Computed values

tetragonal CsPO$_3$ (cesium metaphosphate) in No. 114 by r2SCAN0 -> volume per atom 18.4 Å³ per atom
tetragonal BaGdO in No. 129 by r²SCAN -> volume per atom 34.9 Å³ per atom
vacancy-ordered double perovskite Cs2SnBr6 in Fm-3m by r2SCAN+rVV10 -> volume per atom 34.8 Å³ per atom
tetragonal FeVS$_4$ in No. 82 by r²SCAN -> volume per atom 23.5 Å³ per atom
monoclinic Ga$_3$P$_4$ in No. 8 by r2SCAN+rVV10 -> volume per atom 19.8 Å³ per atom
monoclinic Be$_2$Al$_6$O$_{11}$ in No. 4 by r²SCAN -> volume per atom 8.3 Å³ per atom
trigonal Ru$_4$C in No. 164 by r²SCAN -> volume per atom 12.1 Å³ per atom
tetragonal Fe$_3$Co$_4$ in No. 139 by r²SCAN -> volume per atom 11.3 Å³ per atom
Ir3BSb in P21/m by r2SCAN+rVV10 -> volume per atom 15.3 Å³ per atom
orthorhombic La$_2$AlWN$_5$ in No. 46 by r2SCAN+rVV10 -> volume per atom 13.5 Å³ per atom
Al2NbO5 in P-1 by r2SCAN+rVV10 -> volume per atom 10.8 Å³ per atom
Li3In2Se4F in Cm by r²SCAN -> volume per atom 22.9 Å³ per atom
BaCu4O5 in C2/m by r²SCAN -> volume per atom 14.4 Å³ per atom
monoclinic ZnSiO$_3$ (zinc metasilicate) in No. 15 by r²SCAN -> volume per atom 10.7 Å³ per atom [experiment: ZnSiO3 (Pbca): volume = 10.91 Å³/atom (diffraction)]
Gd2SnO4 in P21/c by r2SCAN+rVV10 -> volume per atom 15.8 Å³ per atom
Mn4PdPt3 in I4/mmm by BEEF-vdW -> volume per atom 15.1 Å³ per atom
monoclinic LaIn$_3$O$_6$ in No. 14 by r²SCAN -> volume per atom 13.8 Å³ per atom
orthorhombic SrAgAuGe in No. 59 by r²SCAN -> volume per atom 23.2 Å³ per atom
monoclinic Li$_2$Mn$_2$GaTe$_5$ in No. 4 by r²SCAN -> volume per atom 30.7 Å³ per atom
orthorhombic ScNiSi$_2$ in No. 63 by r²SCAN -> volume per atom 14.7 Å³ per atom
rhombohedral Hf$_2$Nb$_2$Fe$_7$Rh in No. 160 by r²SCAN -> volume per atom 14.3 Å³ per atom
tetragonal LaSe$_2$ (lanthanum diselenide) in No. 129, nonmagnetic calculation by r2SCAN+rVV10 -> volume per atom 25.6 Å³ per atom
orthorhombic BaPdAs$_2$ in No. 65 by r²SCAN -> volume per atom 24.7 Å³ per atom
Ta5C3 in C2/m by r²SCAN -> volume per atom 13.2 Å³ per atom
monoclinic GeTeSe in No. 11 by vdW-DF-cx -> volume per atom 26.0 Å³ per atom
ZnNbF6 in P21/c by r2SCAN+rVV10 -> volume per atom 11.2 Å³ per atom
YIF8 in P-1 by r2SCAN+rVV10 -> volume per atom 14.2 Å³ per atom
triclinic K$_8$SrCaW$_4$ReO$_{20}$(AsO$_4$) in No. 1 by r²SCAN -> volume per atom 18.9 Å³ per atom
monoclinic ordered AlTa$_{0.25}$Nb$_{0.75}$O$_4$ in No. 3 by r²SCAN -> volume per atom 9.7 Å³ per atom
trigonal Ca$_4$SnBi$_4$ in No. 156 by r²SCAN -> volume per atom 34.0 Å³ per atom
monoclinic Co$_6$BeSi$_{12}$ in No. 8 by r²SCAN -> volume per atom 12.0 Å³ per atom
La4NiSb5 in P1 by r2SCAN+rVV10 -> volume per atom 33.1 Å³ per atom